Simulation summary

Within DFT (PBE), HfN3NbZr (space group #44) (biaxially strained by +0.75% in the (100) plane) is found to have a longest distance from Zr to its first shell of neighbours of 2.318 Å and a strain normal to the (100) plane of -0.539 %.
Within DFT (PBE), IrCoSi4 (space group R-3m) is found to have a volume of 14 Å³/atom.
Nb was studied in LAK, where its bulk modulus equals 159 GPa. As measured, Nb (Im-3m) has a bulk modulus of 168 GPa (adiabatic).
Within DFT (r2SCAN), an atomically thin sheet of S5SeW3 (uniaxial Δa/a0 = +2.25%, with a the shortest lattice vector) is found to have an energy relative to the unstrained cell of 6.186 meV/atom and a uniaxial stress, positive in tension of 2.955 N/m.
NiAs-type NiS (biaxially strained by +2.4% in the (0001) plane) was studied in DFT (PBE) (remark: without LO-TO splitting), where its highest zone-center phonon frequency equals 264 cm-1. In the lab, unstrained NiS (R3m) shows a highest zone-centre phonon of 370 cm⁻¹ (Raman).
Within DFT (r2SCAN), Cl2Fe (space group #166) is found to have a density of states within about 0.2 eV of the Fermi level of 0.702 states/eV per atom, a mean Fermi velocity of 1.671 10⁵ m/s, a spin polarisation near the Fermi level of -100 % and a largest spin moment on one atom of 3.608 μB. As measured, it has an ordered moment of 4.4 μB (hexagonal, for Fe, neutron diffraction).
Within vdW-DF-C09, CoCu2Pt (space group #99) is found to have a density of states within about 0.2 eV of the Fermi level of 0.672 states/eV per atom, a mean Fermi velocity of 3.599 10⁵ m/s, a spin polarisation near the Fermi level of -42.32 % and a largest spin moment on one atom of 1.587 μB.
GeSi (space group #194) was studied in DFT (PBEsol), where its density of states within about 0.2 eV of the Fermi level equals 0.367 states/eV per atom, its mean Fermi velocity equals 11.06 10⁵ m/s and its energy relative to the C2/m structure equals 255.4 meV/atom.
Al7NiPt2Ru4 (space group #99) was studied in WC, where its density of states within about 0.4 eV of the Fermi level equals 0.447 states/eV per atom.
orthorhombic CaHfO3 (space group #62) (biaxially strained by +0.5% in the (100) plane) was studied in PET-OMat-S (machine-learned potential), where its energy relative to the unstrained cell equals 0.613 meV/atom and its mean in-plane stress, positive in tension equals 1.492 GPa.
Within DFT (PBE), FeNi2Rh (space group #156) (remark: doubtful) is found to have a density of states within about 0.2 eV of the Fermi level of 1.463 states/eV per atom and a Drude plasma energy (along c) of 3.987 eV.
CoMnNi6 (space group #123) (+3% uniaxial strain parallel to [001]) was studied in DFT (PBE), where its calculated band gap equals 0.0 eV.
Within DFT (PBE), hcp Ta (space group #194) is found to have a density of states within about 0.2 eV of the Fermi level of 1.219 states/eV per atom and a mean Fermi velocity of 5.195 10⁵ m/s.
ZnPbS2 (space group R-3m) was studied in WC, where its formation energy equals -0.7 eV/atom.
Within hybrid DFT (HSE06), MnFeF4 (space group Cmmm) is found to have a net magnetic moment of 0.2 μB/atom.
An atomically thin sheet of AsCrSe4 (+3% in-plane biaxial strain) was studied in DFT (PBEsol), where its calculated band gap equals 0.0 eV.